When CsSrThF7 in #38 is calculated with HSE06, the volume is 21 Å³/atom.

When Pb2ZnWO6 in #44 is calculated with r2SCANh, the volume is 14 Å³/atom.

We ran r2SCAN+U+rVV10 on NbVCl6 in #162 and found that its volume is 24 Å³/atom.

When CsReCl4 in I4/mcm is calculated with r2SCAN+rVV10, the volume is 33 Å³/atom.

When hexagonal ReB2 is calculated with r²SCAN, the volume is 9 Å³/atom. Measurements on it find a volume of 9.08 Å³/atom (diffraction).

When MgNi3C in Pm-3m is calculated with GGA-PBEsol, the volume is 11 Å³/atom.

When Cs2SiTe3 in #12 (spin-restricted) is calculated with GGA-PBE, the volume is 48 Å³/atom.

When CaMgSc4O8 in #216 is calculated with GGA-PBE, the volume is 13 Å³/atom.

We ran r²SCAN on L12 Fe3Pt in #221 and found that its volume is 13 Å³/atom. When it is measured, the volume is 12.97 Å³/atom (diffraction).

We ran r2SCAN+rVV10 on CsAc2CuSe4 in I-42d and found that its volume is 29 Å³/atom.

We ran GGA-PBE on Fe3Sb2S4 in #14 and found that its volume is 16 Å³/atom.

We ran HSE06+D3 on FrAlHBr3 in #62 and found that its volume is 33 Å³/atom.

We ran r2SCAN+U+rVV10 on Mn3Br8 in #12 and found that its volume is 27 Å³/atom.

We ran r2SCAN+rVV10 on Pd3Pb2Te2 in #59 and found that its volume is 24 Å³/atom. As measured, it has a volume of 23.04 Å³/atom (diffraction).

We ran r²SCAN on Pt5CrO12 in #10 and found that its volume is 16 Å³/atom.

When MnGaAsTe in P-4m2 is calculated with r²SCAN, the volume is 26 Å³/atom.

When CaCu5-type ThNi5 is calculated with r²SCAN, the volume is 14 Å³/atom. Experimentally, ThNi5 (P6/mmm) has a volume of 13.96 Å³/atom (diffraction).

We ran r2SCAN+U on FeTi2O5 in Cmcm and found that its volume is 12 Å³/atom. In the lab, it shows a volume of 11.62 Å³/atom (diffraction).

We ran r2SCAN+rVV10 on Ra2HgBi2 in #36 and found that its volume is 42 Å³/atom.

When Pu2C3-type La2C3 is calculated with GGA-PBE, the volume is 17 Å³/atom. Experimentally, it has a volume of 17.14 Å³/atom (diffraction).

We ran r²SCAN on Ru2TiSb in #139 and found that its volume is 15 Å³/atom.

When VTcI6 in #146 is calculated with r2SCAN+rVV10, the volume is 34 Å³/atom.

When Fe2MnSi in #123 is calculated with GGA-PBE, the volume is 11 Å³/atom. In experiments on Fe2MnSi (Fm-3m), the volume is 10.92 Å³/atom (diffraction).

When (AsBr2Cl2)(BrCl2) in #35 is calculated with r2SCAN+D4, the volume is 34 Å³/atom.